With r2SCAN meta-GGA, we obtain for Sr2ScRuO6 (space group C2/m) an average volume per atom of 12.7 A^3/atom.
Calculations on K<sub>2</sub>Ag<sub>2</sub>GeS<sub>4</sub> (space group Fddd) with r2SCAN+rVV10 yield a total magnetic moment per atom of 0.00 μB per atom.
Calculations on SrInGeH (space group P3m1) with r2SCAN+rVV10 yield a G of 35 GPa and a Young's modulus (Y) of 85 GPa.
Calculations on Ca3Al2O6 (space group I4/mmm) with r2SCAN+rVV10 yield an average volume per atom of 11.4 A^3/atom. In experiments on Ca3Al2O6 (Pm-3m), the volume is 13.43 Å³/atom (diffraction).
Calculations on Ce<sub>2</sub>FeO<sub>5</sub> (space group Pnma) with r2SCAN meta-GGA yield an E<sub>f</sub> of -3.09 eV per atom.
Calculations on dolomite (CaMg(CO<sub>3</sub>)<sub>2</sub>) with HSE06 hybrid DFT yield a calculated bandgap of 7.23 eV.
Calculations on MAB phase Mn<sub>2</sub>AlB<sub>2</sub> with r2SCAN meta-GGA yield a site magnetic moment (max.) of 2.39 μB, a saturation magnetization of 0.00 T, a magnitude of the spin polarization at the Fermi level of 0.00 % and an E(lowest non-FM order) − E(FM) of -139.3 meV per magnetic atom. Experimentally, it has an ordered moment of 0.71 μB (for Mn, 1.6 K, neutron powder diffraction).
With r2SCAN meta-GGA, we obtain for Zr<sub>5</sub>Sn<sub>3</sub> (space group P6<sub>3</sub>/mcm) an elongation of the equilibrium crystal habit of 1, a particle flatness (Wulff model) of 1.08, a proportion of the equilibrium particle surface occupied by the dominant facet type of 32 %, an average surface energy of the equilibrium crystal shape of 1.612 J/m², an E<sub>form</sub> (5 nm NP) of -0.348 eV per atom and an equilibrium morphology sphericity of 0.96.
With HSE06 hybrid DFT, we obtain for CdZn<sub>2</sub>Se<sub>3</sub> (space group Imm2) a calculated bandgap of 2.02 eV.
Calculations on CuMg<sub>15</sub>S<sub>16</sub> (space group I4/mmm) with r2SCANh yield a density ρ of 2.79 g/cc and an E<sub>compound</sub> − E<sub>competing</sub> phases of 27 meV atom⁻¹.
Calculations on the (10-12) surface of Zr5Ge3C (space group P63/mcm) with r2SCAN meta-GGA yield a work function φ of 4.00 eV.
With HSEsol, we obtain for wurtz-stannite Ag<sub>2</sub>CdSiS<sub>4</sub> a calculated bandgap of 2.18 eV. Experimentally, Ag2CdSiS4 (Pmn21) has a band gap of 2.56 eV (powder, diffuse reflectance).
With r2SCAN+rVV10, we obtain for the Heusler Ni<sub>2</sub>ZrGa(111) surface (space group Fm-3m) (non-spin-polarized) a surface formation energy of 2.24 J/m².
Calculations on YMn2Ge2 (space group I4/mmm) with r2SCAN meta-GGA yield a site magnetic moment (max.) of 3.54 μB, a saturation magnetization of 0.00 T, a magnitude of the spin polarization at the Fermi level of 0.00 % and an E(lowest non-FM order) − E(FM) of -52 meV per magnetic atom. Experimentally, YMn2Ge2 (I4/mmm) has an ordered moment of 2.95 μB (for Mn).
Calculations on CaLaCd<sub>4</sub> (space group Imm2) with r2SCAN meta-GGA yield a total magnetic moment per atom of 0.00 μB per atom.
Calculations on BaHfN2 (space group P4/nmm) with r2SCAN meta-GGA yield an average volume per atom of 17.9 A^3/atom.
With revTPSS, we obtain for IrZn<sub>15</sub> (space group P-6m2) a total magnetic moment per atom of 0.00 μB per atom.
Calculations on LuHfN<sub>2</sub> (space group R-3m) with r2SCAN meta-GGA yield a bulk modulus B<sub>0</sub> of 236 GPa.
Calculations on the Cs<sub>2</sub>PdAs<sub>2</sub>(130) surface (space group Cmcm) with r2SCAN meta-GGA (remark: may be polar) yield a surface formation energy of 0.33 J/m².
With r2SCAN meta-GGA, we obtain for the Be<sub>8</sub>Cd<sub>8</sub>Ge<sub>16</sub>BiP<sub>31</sub>(010) surface (space group P1) (remark: may be polar) a surface formation energy of 0.83 J/m².
Calculations on Hf2Se3S3 (space group Pm) with G0W0@r2SCAN yield a calculated QP gap at the G0W0 level of 1.65 eV.
With the study of a defect in HSE06 (with r2SCAN's lattice and size correction), we obtain for bismuth substituting for titanium (Bi<sub>Ti</sub>) in geikielite (MgTiO<sub>3</sub>) (space group R-3) a HSE06 donor ionization energy of 2.41 eV, a defect acceptor ionization energy E<sub>A</sub> − E<sub>V</sub> calculated with HSE06 of 2.99 eV and a distance of the deepest charge transition level from the closer band edge, calculated with HSE06 of 2.41 eV.
Calculations on Cu2MoO4 (space group C2/c) with HSE06 hybrid DFT yield a calculated bandgap of 2.35 eV.
Calculations on BiVSb<sub>14</sub>Te<sub>24</sub> (space group Cm) with r2SCAN+rVV10 yield a bulk modulus B<sub>0</sub> of 31 GPa.
Calculations on the Cr3Si-type Mo<sub>3</sub>Sn(110) surface with r2SCAN+rVV10 yield a work function φ of 4.59 eV.
With r2SCAN meta-GGA, we obtain for CaMg<sub>3</sub>Al<sub>8</sub> (space group P3m1) an average volume per atom of 19.0 A^3/atom.
With r2SCAN0, we obtain for huanzalaite (MgWO<sub>4</sub>) a calculated minimum vertical gap between the valence and conduction bands of 6.16 eV, a density ρ of 7.02 g/cc and an E<sub>compound</sub> − E<sub>competing</sub> phases of -103 meV atom⁻¹. As measured, it has a band gap of 4.06 eV (wolframite, monoclinic) and a density of 6.89 g/cm³.
Calculations on TiW (space group Cmmm) with r2SCAN meta-GGA yield an average volume per atom of 16.0 A^3/atom.
Calculations on La3Pd4Zn4 (space group Immm) with r2SCAN meta-GGA yield a bulk modulus B<sub>0</sub> of 86 GPa.
Calculations on Ba<sub>8</sub>InRh<sub>7</sub>F<sub>40</sub> (space group P-1) with HSE06 hybrid DFT yield a calculated bandgap of 2.65 eV.
With G0W0@r2SCAN, we obtain for K<sub>4</sub>P<sub>2</sub>O<sub>7</sub> (space group P6<sub>3</sub>/mmc) a calculated QP gap at the G0W0 level of 7.16 eV.
With r2SCAN+rVV10, we obtain for Ba<sub>2</sub>SbH (space group R-3m) an interband spacing to the next-higher band at the electron band edge of 1.39 eV, a minimum splitting between the top two valence bands near the VBM of 0.25 eV, an effective hole mass m<sub>h</sub>* along the direction of smallest mass of 0.32 m0, a largest principal effective mass of holes of 0.33 m0, a magnitude of the exchange splitting of the valence band edge of 0.00 eV and an energy separation between the highest and second-highest valence bands at the VBM k-point of 0.35 eV.